Calculated properties

crystal	symmetry	system	measured	method	remark	result
monoclinic ordered Rb₂Zn₀.₅Cd₀.₅Ge₀.₅Sn₀.₅	No. 8	ordered Cm structure with 67% unlike-atom pairs	-	B1WC	doubtful: it includes the strain energy of another functional's geometry	energy relative to the Cm order with 100% unlike pairs 0.922 meV/atom
rhombohedral Ta₃Sc₂S₆	No. 155	-	-	PET-MAD-S 1.6 (machine-learned potential)	-	bulk modulus 111 GPa
monoclinic Y₂Fe₂CGe₂	No. 12	-	-	MACE-MPA-0 (machine-learned potential)	-	shear modulus (Hill average) 57.04 GPa; Young's modulus (Hill average) 144.9 GPa; Poisson's ratio (Hill average) 0.270; longitudinal speed of sound in a polycrystal 5.263 km/s; transverse speed of sound in a polycrystal 2.954 km/s; elastic Debye temperature 386.7 K
tetragonal Pu₄CeCo₃	No. 140	-	-	DFT-PBEsol	doubtful	net magnetic moment 2.5 μB/atom
tetragonal PtNi₄Al₅	No. 83	-	-	DFT (r2SCAN)	-	formation energy -0.8 eV/atom
rhombohedral PbRhF₆	No. 166	-	-	DFT (LDA)	-	calculated band gap 0.0 eV
monoclinic Pd₂Cu₃In₂	No. 12	-	-	hybrid DFT (HSE06)	-	lowest optical phonon at the zone centre (negative if imaginary) 62.44 cm⁻¹
tetragonal LaY₃Ag₄O₄	No. 107	+2% biaxial strain parallel to (100), zero out-of-plane strain	-	DFT (r2SCAN)	-	mean distance to the nearest neighbour 2.460 Å; shortest distance from Y to its first shell of neighbours 2.230 Å; longest distance from Y to its first shell of neighbours 2.238 Å
trigonal Ni₂CuIn₂	No. 164	-	-	DFT-PBEsol	-	volume 16 Å³/atom
tetragonal Ti₂TaOs	No. 123	-	-	MACE-MPA-0 (machine-learned potential)	-	shear modulus (Hill average) 71.23 GPa; Young's modulus (Hill average) 189.7 GPa; elastic constant C11 284.8 GPa; elastic constant C12 139.5 GPa; elastic constant C13 136.5 GPa; elastic constant C33 291.7 GPa
hexagonal Ni₃Co	No. 194	(0001)-plane biaxial strain: +2.4%	unstrained Ni3Co (alloy, Fm-3m): ordered moment = 1.9 μB (for Co, neutron diffuse scattering)	HISS	doubtful: the run may have ended in a false, metastable or unconverged electronic or spin state	density of states within about 0.2 eV of the Fermi level 0.296 states/eV per atom; spin polarisation near the Fermi level -31.37 %; largest spin moment on one atom 2.031 μB
orthorhombic cadmium silicon arsenide (CdSiAs₂)	No. 38	-	-	MS-B86bl	-	density of states within about 0.4 eV of the Fermi level 0.239 states/eV per atom